Simulation summary

The La_Mg defect in ordered Mg₀.₅Zn₀.₅O (#8) (11.1% La doping, in-plane biaxial strain of -2%, (101̄0) orientation (pseudocubic {211})) was studied in PBE+D3, where its computed largest energy gap near the Fermi level equals 1.613 eV and its computed gap between the highest occupied and lowest unoccupied levels equals 0.000 eV. Measurements on Mg0.5Zn0.5O (alloy, P63mc) find a band gap of 4.5 eV (film).
Within GGA-PBEsol, Mg₂SnSiN₄ (#82) is found to have a mean atomic volume of 12.2 Å³/atom.
Ga₂AlAs₃ (#6) was studied in GFN1-xTB (tight binding), where its vt (polycrystal) equals 2.388 km s⁻¹ and its θD from elastic constants equals 278.6 K.
Within rev-vdW-DF2, a freestanding sheet of C (#166) (5L) (remark: doubtful: the k-mesh, or the interpolation on it, may be too coarse) is found to have a cleaving energy of 0.41 J/m².